{"compound": "KBaMo6Se6", "space_group": "P-6", "system": "lattice parameters set to KBaMo6Te6 values", "method": "r2SCAN+SOC", "density of states within about 0.4 eV of the Fermi energy [states/eV per atom]": 0.313}
{"compound": "Rb3VSeTe3", "space_group": "R3m", "method": "PET-OMat-S (machine-learned potential)", "K0 [GPa]": 12}
{"compound": "HfPtO4", "space_group": "Cmmm", "method": "MS-B86bl", "heat of formation [eV/atom]": -1.8}
{"compound": "Ir2GaB2", "space_group": "I4/mmm", "method": "LDA", "density of states within about 0.2 eV of the Fermi energy [states/eV per atom]": 0.431}
{"compound": "Mg2Pt5P2", "space_group": "P4/mmm", "method": "r2SCAN+rVV10", "heat of formation [eV/atom]": -0.7}
{"compound": "AlP", "space_group": "P6_3/mmc", "method": "WC", "density of states within about 0.2 eV of the Fermi energy [states/eV per atom]": 0.166, "⟨vF⟩ [10⁵ m/s]": 4.408}
{"compound": "Ti2V2C3", "space_group": "C2/m", "method": "r²SCAN", "heat of formation [eV/atom]": -0.9}
{"compound": "WSnTe4", "space_group": "Cm", "method": "r2SCAN+rVV10", "density of states within about 0.2 eV of the Fermi energy [states/eV per atom]": 0.482}
{"compound": "BaSrNH", "space_group": "Cm", "system": "+1% biaxial strain in the (010) plane", "method": "GGA-PBEsol", "volume per atom [Å^3/atom]": 21}
{"compound": "Ta4ReWMnCu", "space_group": "Pmm2", "method": "HSE06", "calculated bandgap energy [eV]": 0.0}
{"compound": "NaAgC2N2", "space_group": "R-3m", "method": "GGA-PBEsol", "electron band mass [mₑ]": 0.56}
{"compound": "InAl3P2As2", "space_group": "R3m", "method": "mBJ", "calculated smallest direct gap [eV]": 2.446}
{"compound": "Sc2Cu2Al2InSn", "space_group": "Cmmm", "system": "+1.5% isotropic strain within the (100) plane", "method": "r²SCAN", "distance from scandium to the furthest atom in its first coordination sphere [Å]": 2.983, "out-of-plane strain normal to (100) [%]": -1.170}
{"compound": "Y3TaO7", "space_group": "Cmcm", "method": "MACE-MPA-0 (machine-learned potential)", "volume per atom [Å^3/atom]": 14, "experimental value": "Y3TaO7 (C2221): volume 13.17 Å³/atom (diffraction)"}
{"compound": "Al4As3Sb", "space_group": "R3m", "system": "+1% uniaxial strain along [0001]", "method": "LDA", "calculated smallest direct gap [eV]": 0.624}
{"compound": "Mo2Ir3Co3", "space_group": "Pm", "system": "uniaxially strained by +1.5% along [100]", "method": "BEEF-vdW", "density of states within about 0.2 eV of the Fermi energy [states/eV per atom]": 0.777, "spin polarization ratio near the Fermi energy [%]": 12.22, "highest spin magnetic moment among all atomic sites [Bohr magnetons]": 0.969}
{"compound": "MnAlSi", "space_group": "P4/nmm", "method": "r²SCAN", "magnetization M [μ_B/atom]": 0.6}
{"compound": "HfCrN", "space_group": "P4/nmm", "system": "uniaxially strained by +2% along [001]", "method": "r²SCAN", "density of states within about 0.2 eV of the Fermi energy [states/eV per atom]": 0.454, "E_strained − E_unstrained [meV per atom]": 4.869, "longitudinal stress in uniaxial tension (+) or compression (−) [GPa]": 7.001}
{"compound": "anatase TiO2", "space_group": "I4_1/amd", "system": "+1% isotropic strain within the (001) plane", "method": "GGA-PBEsol", "lowest Γ-point phonon frequency excluding acoustic modes (imaginary reported as negative) [1/cm]": 121.3, "⟨ε∞⟩": 6.754, "static refractive index n(0) averaged over directions": 2.599, "extraordinary minus ordinary refractive index": -0.103, "experimental value": "unstrained TiO2 (anatase, I41/amd): electronic permittivity 6.25 (single crystal, from square of refractive index), refractive index 2.52 (mean index), size of the birefringence 0.073 (at 589 nm, uniaxial negative)"}
{"compound": "Cd3S2Te", "space_group": "Cm", "method": "HSE06", "electron band mass [mₑ]": 0.14}
{"compound": "KAlSe2", "space_group": "I4/mcm", "system": "+1.2% biaxial strain in the (001) plane", "method": "revTPSS", "volume per atom [Å^3/atom]": 27}
{"compound": "UCu2Si2", "space_group": "P4/nmm", "method": "GGA-PBEsol", "volume per atom [Å^3/atom]": 15, "experimental value": "UCu2Si2 (I4/mmm): volume 15.75 Å³/atom (diffraction)"}
{"compound": "PbCd3SeTe3", "space_group": "Pmm2", "system": "-0.5% isotropic strain within the (001) plane", "method": "r²SCAN", "volume per atom [Å^3/atom]": 36}
{"compound": "Hf3ZrO8", "space_group": "I-42m", "system": "+1% isotropic strain within the (001) plane", "method": "r²SCAN", "out-of-plane strain normal to (001) [%]": -0.417}
{"compound": "FeSi-type RuSi", "space_group": "P2_13", "system": "+1.5% equibiaxial strain in (111), other strain components zero", "method": "r²SCAN", "E_strained − E_unstrained [meV per atom]": 9.443, "mean in-plane stress σ∥ (positive = tensile) [GPa]": 7.465}
{"compound": "Y2HfZrRh12", "space_group": "I4/mmm", "method": "r²SCAN", "density of states within about 0.4 eV of the Fermi energy [states/eV per atom]": 0.853}
{"compound": "BaSrMg2Si2", "space_group": "P4mm", "method": "BEEF-vdW", "volume per atom [Å^3/atom]": 27}
{"compound": "InGa3Al3Sb7", "space_group": "R3m", "method": "r2SCAN+D3(BJ)-ATM+SOC", "calculated smallest direct gap [eV]": 0.181}
{"compound": "PbWO4", "space_group": "I4_1/amd", "method": "GGA-PBEsol", "heat of formation [eV/atom]": -1.9, "experimental value": "PbWO4 (I41/a): formation enthalpy -1121 kJ/mol (298 K, Kubaschewski's thermochemical tables)"}
{"compound": "SrMnPb", "space_group": "P4/nmm", "method": "LDA", "remark": "not the ground state; doubtful", "MAE (positive for easy axis) [meV per atom]": 0.557, "MAE density (easy axis if positive) [MJ/m³]": 3.407}
{"compound": "AuTaF6", "space_group": "P4_2/mcm", "method": "GGA-PBEsol", "⟨ε∞⟩": 3.023, "static refractive index n(0) averaged over directions": 1.739, "lowest Γ-point phonon frequency excluding acoustic modes (imaginary reported as negative) [1/cm]": -63.37}
{"compound": "CsPtO6I", "space_group": "P312", "method": "r²SCAN", "elastic stiffness c33 [GPa]": 61.05, "elastic stiffness c44 [GPa]": 12.68, "Poisson's ratio νH in the Hill approximation": 0.317, "longitudinal wave velocity of the polycrystalline aggregate [km s⁻¹]": 3.991, "S-wave velocity of the polycrystalline material [km s⁻¹]": 2.064, "Debye temperature (elastic) [K]": 263.6}